DFT results

formula & space group & system & theory & remark & result & lab value \\
\hline
Sr2ZnS3 & Pnma & -2.4% biaxial strain in the (001) plane & PET-OMAD-S (machine-learned potential) & - & volume 22 Å³/atom & - \\
TiSiN2O & Cc & on the lattice of GeSiN2O & mBJ & - & calculated smallest direct gap 3.377 eV & - \\
WMo3S8 & Imm2 & +1% biaxial strain in the (010) plane & vdW-DF-C09 & - & hole mass (harmonic mean over directions) 0.655 m_e & - \\
orthorhombic Al3TaO7 & C222_1 & - & DFT (PBEsol) & - & mean electron mass 0.73 m_e & - \\
monoclinic Pb3SeTe2 & C2/c & - & MACE-MPA-0 (machine-learned potential) & - & energy of formation -0.5 eV/atom & - \\
orthorhombic ordered GeS0.5Se0.5 & Pmn2_1 & - & DFT-LDA & - & calculated smallest direct gap 0.868 eV & GeS0.5Se0.5 (alloy, Pnma): smallest direct gap 1.38 eV (polarised absorption and photoreflectance) \\
tetragonal CuSnO2 & P4mm & - & DFT-LDA & doubtful: it relaxed to a cell whose proportions differ from the given one's by over 8% & energy of formation -1.0 eV/atom & - \\
WMoN2 & Pmc21 & -2.4% biaxial strain in the (010) plane, other dimensions held & PET-MAD-S 1.6 (machine-learned potential) & - & energy relative to the unstrained cell 27.52 meV/atom; mean in-plane stress, positive in tension -19.34 GPa & - \\
rhombohedral Bi2RuFeO6 & R3 & - & PET-OMat-S (machine-learned potential) & - & elastic constant C44 36.69 GPa; Poisson's ratio (Hill average) 0.356; longitudinal speed of sound in a polycrystal 4.192 km/s; transverse speed of sound in a polycrystal 1.982 km/s; elastic Debye temperature 280.6 K & - \\
tetragonal magnesium chromite (MgCr2O4) & I4_1/amd & - & HSE06 hybrid DFT & - & calculated band gap 4.5 eV & MgCr2O4 (Fd-3m): band gap 2.98 eV (nanostructure) \\
LiCaTiH6 & F-43m & - & PET-OMat-S (machine-learned potential) & - & energy of formation -0.2 eV/atom & - \\
tetragonal niobium phosphide (NbP) & I4_1md & +3% (110) biaxial strain, out-of-plane dimension fixed & DFT (PBE) & without LO-TO splitting & top optical phonon 355 cm-1 & unstrained NbP (non-centrosymmetric body-centred tetragonal (NbAs type), I41md): highest zone-centre phonon 389.2 cm⁻¹ (single crystal, 300 K, polarized micro-Raman) \\